{"formula": "orthorhombic Mg2SnO4", "sg": "Cmc2_1", "case": "at 5 gigapascals", "xc": "r2SCAN", "lattice constant a [Å]": 2.966, "lattice constant b [Å]": 9.795, "lattice constant c [Å]": 9.908, "density [g/cm³]": 5.337, "mean distance to the nearest neighbour [Å]": 2.036, "mean distance from the Sn site to its 6 nearest neighbours [Å]": 2.064, "lab value": "Mg2SnO4 (spinel, Fd-3m) at ambient pressure: density 4.864 g/cm³ (X-ray density)"}
{"formula": "rhombohedral Cu2GaBiO6", "sg": "R3", "xc": "SevenNet-0 (machine-learned potential)", "remark": "without LO-TO splitting", "top optical phonon [cm⁻¹]": 475}
{"formula": "orthorhombic Sr2AgMg", "sg": "Amm2", "case": "cell parameters taken from Sr2AgZn", "xc": "PBEsol", "theoretical band gap [eV]": 0.00}
{"formula": "AlIn2Te2S2", "sg": "Cm", "xc": "PET-OMAD-S (machine-learned potential)", "remark": "without LO-TO splitting", "top optical phonon [cm⁻¹]": 302}
{"formula": "rhombohedral YSbO3", "sg": "R3m", "xc": "r2SCAN", "remark": "doubtful", "hole mass (harmonic mean over directions) [m_e]": 1.977}
{"formula": "MgMnCo2", "sg": "P4/mmm", "case": "-2.25% biaxial strain in the (001) plane, other dimensions held", "xc": "r2SCAN", "lowest optical phonon at the zone centre (negative if imaginary) [cm⁻¹]": 204.7}
{"formula": "tetragonal Al4GaNAs4", "sg": "I-4", "xc": "r2SCAN", "hole mass (harmonic mean over directions) [m_e]": 0.728}
{"formula": "tetragonal SrNi2B2N", "sg": "I4/mmm", "xc": "PBEsol", "resistivity times mean free path, ρλ (in the basal plane) [10⁻¹⁶ Ω m²]": 8.847, "Poisson's ratio (Hill average)": 0.316, "longitudinal speed of sound in a polycrystal [km/s]": 6.463, "transverse speed of sound in a polycrystal [km/s]": 3.350, "elastic Debye temperature [K]": 502.2}
{"formula": "trigonal Ga2Al2AsN3", "sg": "P3m1", "xc": "LAK", "density of states within about 0.2 eV of the Fermi level [states/eV per atom]": 0.137}
{"formula": "HgBe3S2Se2", "sg": "Pmm2", "xc": "PBEsol", "volume [Å³ per atom]": 17.9}
{"formula": "monoclinic BiO2", "sg": "C2/c", "case": "under uniaxial strain of +3% in the [001] direction, other dimensions fixed", "xc": "LDA", "energy relative to the unstrained cell [meV/atom]": 6.728, "uniaxial stress, positive in tension [GPa]": 5.052}
{"formula": "Sr2NiAuN", "sg": "P4/mmm", "xc": "PBEsol", "elastic constant C33 [GPa]": 237.6, "elastic constant C44 [GPa]": 29.00, "Drude plasma energy (mean over directions) [eV]": 3.751, "Drude plasma energy (in the basal plane) [eV]": 2.976, "Drude plasma energy (along c) [eV]": 4.949, "resistivity times mean free path, ρλ (mean over directions) [10⁻¹⁶ Ω m²]": 17.01}
{"formula": "rhombohedral GeBi2Te4", "sg": "R-3m", "case": "under uniaxial strain of -1.5% in the [0001] direction, other dimensions fixed", "xc": "DD-PBE0+SOC", "remark": "doubtful: the gap is so narrow that the bands may be crossed or inverted", "theoretical band gap [eV]": 0.08, "lab value": "unstrained GeBi2Te4 (trigonal, R-3m): band gap 0.19 eV"}
{"formula": "rhombohedral Zr3BN", "sg": "R32", "xc": "LDA", "density of states within about 0.2 eV of the Fermi level [states/eV per atom]": 0.618}
{"formula": "trigonal CsSrGaCl6", "sg": "P312", "xc": "HSE06+BSE", "binding energy of the lowest direct exciton [eV]": 1.990, "energy of the lowest bright exciton [eV]": 3.685, "refractive index at 589 nm with excitons": 1.757}
{"formula": "tetragonal SrLa2YRu", "sg": "P4/mmm", "xc": "r2SCAN", "energy of formation [eV per atom]": -0.16}
{"formula": "LuCoIn5", "sg": "P4/mmm", "xc": "MS1", "density of states within about 0.2 eV of the Fermi level [states/eV per atom]": 0.353}
{"formula": "CdCo3O4", "sg": "R3m", "xc": "r2SCAN", "remark": "not the ground state", "net moment [μB per atom]": 1.13}
{"formula": "trigonal InAl2As2Sb", "sg": "P3m1", "xc": "PBEsol+D3(BJ)", "bulk modulus [GPa]": 64}
{"formula": "rhombohedral ordered ZnIn0.5Ga1.5O4", "sg": "R-3m", "xc": "r2SCAN", "energy of formation [eV per atom]": -1.92}
{"formula": "Zn4Hf3SnO12", "sg": "P-1", "xc": "r2SCAN", "density [g/cm³]": 8.201, "mean distance to the nearest neighbour [Å]": 2.017, "lattice constant a [Å]": 5.313, "lattice constant b [Å]": 5.381, "lattice constant c [Å]": 7.845, "mean distance from Hf to its 6 nearest neighbours [Å]": 2.088}
{"formula": "rhombohedral Zr2RuAl3", "sg": "R-3m", "xc": "PBEsol", "density of states within about 0.2 eV of the Fermi level [states/eV per atom]": 0.864, "shear modulus (Hill average) [GPa]": 78.38, "Young's modulus (Hill average) [GPa]": 199.2, "elastic constant C11 [GPa]": 237.7, "elastic constant C12 [GPa]": 94.20, "elastic constant C13 [GPa]": 94.11}
{"formula": "orthorhombic SO2", "sg": "Aea2", "case": "at 1 gigapascals", "xc": "rVV10", "lowest optical phonon at the zone centre (negative if imaginary) [cm⁻¹]": 80.82}
{"formula": "BaSeS", "sg": "Cmcm", "xc": "vdW-DF3-opt1", "mean electron mass [electron masses]": 0.57}
{"formula": "BaRu2Sn2", "sg": "I4/mmm", "xc": "HSE06", "volume [Å³ per atom]": 24.0}
{"formula": "Hf3Zr", "sg": "Cmmm", "xc": "PBEsol", "remark": "without LO-TO splitting", "top optical phonon [cm⁻¹]": 152}
{"formula": "cubic K2PtF6", "sg": "Fm-3m", "xc": "PET-MAD-S 1.6 (machine-learned potential)", "remark": "without LO-TO splitting", "top optical phonon [cm⁻¹]": 596}
{"formula": "monoclinic LuVO4", "sg": "P2/c", "xc": "SevenNet-l3i5 (machine-learned potential)", "volume [Å³ per atom]": 11.2, "lab value": "LuVO4 (I41/amd): volume 12.80 Å³/atom (298 K, diffraction)"}
{"formula": "hexagonal HfMoP", "sg": "P-62m", "xc": "HSE12", "theoretical band gap [eV]": 0.00}
{"formula": "Cu2O", "sg": "Pn-3m", "case": "at 4 GPa", "xc": "PET-OMAD-S (machine-learned potential)", "volume [Å³ per atom]": 12.2, "lab value": "Cu2O (Pn-3m) at ambient pressure: volume 12.97 Å³/atom (diffraction)"}
{"formula": "rhombohedral NiSnO3", "sg": "R-3", "case": "-2.25% uniaxial strain parallel to [11-20]", "xc": "r2SCAN", "remark": "without LO-TO splitting", "top optical phonon [cm⁻¹]": 637}
{"formula": "Nb2Zn", "sg": "I4/mmm", "xc": "PBEsol", "density of states within about 0.2 eV of the Fermi level [states/eV per atom]": 0.849, "mean Fermi velocity [10⁵ m/s]": 2.903, "shear modulus (Hill average) [GPa]": 67.58, "Young's modulus (Hill average) [GPa]": 178.6, "elastic constant C11 [GPa]": 228.2, "elastic constant C12 [GPa]": 158.6}